HfNi2 (Fd-3m), on the lattice of HfW2 by GGA-PBE (remark: doubtful) → near-Fermi-level density of states (DOS, window half-width ≈ 0.2 eV) 0.745 states/eV per atom
Au-In-Bi compound AuInBi (P4/nmm) by LDA (remark: doubtful) → near-Fermi-level density of states (DOS, window half-width ≈ 0.2 eV) 0.409 states/eV per atom
rutile-type iridium oxide by LDA → near-Fermi-level density of states (DOS, window half-width ≈ 0.2 eV) 0.452 states/eV per atom
hexagonal close-packed zirconium, uniaxially strained by +2.4% along [11$\bar{2}$0], zero transverse strain by PW91 → near-Fermi-level density of states (DOS, window half-width ≈ 0.2 eV) 1.048 states/eV per atom, strain energy per atom 5.594 meV/atom, stress along the uniaxial loading direction (positive for tension) 3.022 GPa
Ti-Ru-Al compound Ti$_{3}$Ru$_{2}$Al (P4/mmm) by r²SCAN → near-Fermi-level density of states (DOS, window half-width ≈ 0.2 eV) 0.604 states/eV per atom, Drude plasma energy ħω_p averaged over directions 2.927 eV, in-plane Drude plasma frequency 2.811 eV, c-axis unscreened plasma energy 3.146 eV, direction-averaged ρλ 16.71 10⁻¹⁶ Ω m², in-plane ρ$_{0}$ × λ (⊥ c) 16.85 10⁻¹⁶ Ω m²
AlB2-type tantalum diboride, -3% (11$\bar{2}$0) biaxial strain, out-of-plane dimension fixed by GGA-PBEsol → near-Fermi-level density of states (DOS, window half-width ≈ 0.2 eV) 0.291 states/eV per atom, mean Fermi velocity ⟨v$_{F}$⟩ 9.493 10⁵ m/s, Drude plasma energy ħω_p averaged over directions 9.517 eV, direction-averaged ρλ 5.692 10⁻¹⁶ Ω m², strain energy per atom 42.20 meV/atom, mean biaxial stress (tension positive) -26.85 GPa
Ca$_{2}$N (dicalcium nitride) (R$\bar{3}$m), under an applied pressure of 1 GPa by LDA → near-Fermi-level density of states (DOS, window half-width ≈ 0.2 eV) 0.304 states/eV per atom, mean Fermi velocity ⟨v$_{F}$⟩ 4.467 10⁵ m/s
Li-Zn compound Li$_{3}$Zn$_{2}$ (R$\bar{3}$m) by LDA → near-Fermi-level density of states (DOS, window half-width ≈ 0.2 eV) 0.344 states/eV per atom
La-In compound LaIn$_{2}$ (P6$_{3}$/mmc) by r²SCAN (remark: doubtful) → near-Fermi-level density of states (DOS, window half-width ≈ 0.2 eV) 0.551 states/eV per atom
tetragonal tin monophosphide by LDA (VWN) → near-Fermi-level density of states (DOS, window half-width ≈ 0.2 eV) 0.249 states/eV per atom, mean Fermi velocity ⟨v$_{F}$⟩ 13.57 10⁵ m/s
lanthanum ruthenium phosphide LaRu$_{2}$P$_{2}$ (I4/mmm) by GGA-PBEsol → near-Fermi-level density of states (DOS, window half-width ≈ 0.2 eV) 0.489 states/eV per atom, shear modulus (VRH average) 75.90 GPa, E$_{VRH}$ 189.3 GPa, single-crystal elastic constant C11 310.1 GPa, single-crystal elastic constant C12 123.2 GPa, single-crystal elastic constant C13 83.48 GPa
BP (boron phosphide) (Fm$\bar{3}$m) by r²SCAN → near-Fermi-level density of states (DOS, window half-width ≈ 0.2 eV) 0.350 states/eV per atom, mean Fermi velocity ⟨v$_{F}$⟩ 11.70 10⁵ m/s, total energy per atom referenced to the zinc-blende (B3) structure 1222 meV/atom
Ti-Mo compound TiMo (Pm$\bar{3}$m) by rev-vdW-DF2 → near-Fermi-level density of states (DOS, window half-width ≈ 0.2 eV) 1.713 states/eV per atom, mean Fermi velocity ⟨v$_{F}$⟩ 4.204 10⁵ m/s
YGa2 (P6/mmm), +1.2% biaxial strain in the (0001) plane by GGA-PBE → near-Fermi-level density of states (DOS, window half-width ≈ 0.2 eV) 0.463 states/eV per atom, mean Fermi velocity ⟨v$_{F}$⟩ 5.931 10⁵ m/s
BiScInN3 (I4mm) by GGA-PBEsol → near-Fermi-level density of states (DOS, window half-width ≈ 0.2 eV) 0.101 states/eV per atom
Al$_{2}$GaN$_{2}$As (I$\bar{4}$m2) by PBEsol+D3(BJ) → near-Fermi-level density of states (DOS, window half-width ≈ 0.2 eV) 0.154 states/eV per atom
L12 scandium trialuminide (Pm$\bar{3}$m), under an applied pressure of 10 GPa by GGA-PBE → near-Fermi-level density of states (DOS, window half-width ≈ 0.2 eV) 0.284 states/eV per atom, mean Fermi velocity ⟨v$_{F}$⟩ 8.190 10⁵ m/s
Ta (tantalum) (Im$\bar{3}$m) by GGA-PBEsol → near-Fermi-level density of states (DOS, window half-width ≈ 0.2 eV) 1.304 states/eV per atom, mean Fermi velocity ⟨v$_{F}$⟩ 6.130 10⁵ m/s, Drude plasma energy ħω_p averaged over directions 9.081 eV, direction-averaged ρλ 4.131 10⁻¹⁶ Ω m²; vs expt.: plasma energy 7.2 eV (295 K, Drude fit)
AlB2-type MgB2 (P6/mmm), -1.6% uniaxial strain along [0001] by LDA → near-Fermi-level density of states (DOS, window half-width ≈ 0.2 eV) 0.232 states/eV per atom, mean Fermi velocity ⟨v$_{F}$⟩ 8.427 10⁵ m/s
Ti-Al compound TiAl$_{2}$ (I4/mmm) by GGA-PBEsol → near-Fermi-level density of states (DOS, window half-width ≈ 0.2 eV) 0.521 states/eV per atom, mean Fermi velocity ⟨v$_{F}$⟩ 4.570 10⁵ m/s, Drude plasma energy ħω_p averaged over directions 4.622 eV, in-plane Drude plasma frequency 4.743 eV, c-axis unscreened plasma energy 4.370 eV, direction-averaged ρλ 13.24 10⁻¹⁶ Ω m²
B1 scandium arsenide, under an applied pressure of 5 GPa by r²SCAN → near-Fermi-level density of states (DOS, window half-width ≈ 0.2 eV) 0.110 states/eV per atom
Pt3Cu (Pm-3m), on the lattice of Au3Cu by GGA-PBE (remark: doubtful) → near-Fermi-level density of states (DOS, window half-width ≈ 0.2 eV) 1.081 states/eV per atom
D022 TiAl3 (I4/mmm), +1.6% uniaxial strain along [001], other dimensions held by r²SCAN → near-Fermi-level density of states (DOS, window half-width ≈ 0.2 eV) 0.389 states/eV per atom, mean Fermi velocity ⟨v$_{F}$⟩ 5.189 10⁵ m/s, Drude plasma energy ħω_p averaged over directions 4.452 eV, in-plane Drude plasma frequency 4.615 eV, c-axis unscreened plasma energy 4.106 eV, direction-averaged ρλ 14.51 10⁻¹⁶ Ω m²
B2 PdBe by GGA-PBEsol → near-Fermi-level density of states (DOS, window half-width ≈ 0.2 eV) 0.401 states/eV per atom, mean Fermi velocity ⟨v$_{F}$⟩ 6.019 10⁵ m/s, Drude plasma energy ħω_p averaged over directions 7.123 eV, direction-averaged ρλ 7.812 10⁻¹⁶ Ω m²